Computed values

BaSr2Zn6 (space group #191) / r2SCAN / states at the Fermi level per eV per atom of its element (Ba 5d): 1.21 / states at the Fermi level per eV per atom of its element (Sr 4d): 0.90 / states at the Fermi level per eV per atom of its element (Zn 3d): 0.006
C16H12ClNO3 (space group P-1) / HSE06 / calculated least direct gap: 3.44 eV / calculated band gap with spin-orbit coupling: 3.41 eV
Sc2In3PuTe6 (space group #12) / r2SCAN+rVV10 / hole mass (at 4° from the normal to the ab plane): 0.71 m_e / hole mass (at 4° from a): 1.4 m_e / hole mass (along b): 1.5 m_e
monoclinic Gd2O3 (space group C2/m) / r2SCAN / gap slope with pressure: 12.3 meV/GPa / calculated gap slope with log volume: -1.75 eV / calculated least direct gap slope with log volume: -1.81 eV / log moment slope with log volume: 0.02 / hydrostatic bulk modulus: 142 GPa [lab value: bulk modulus = 147 GPa (powder, pressure-volume equation of state)]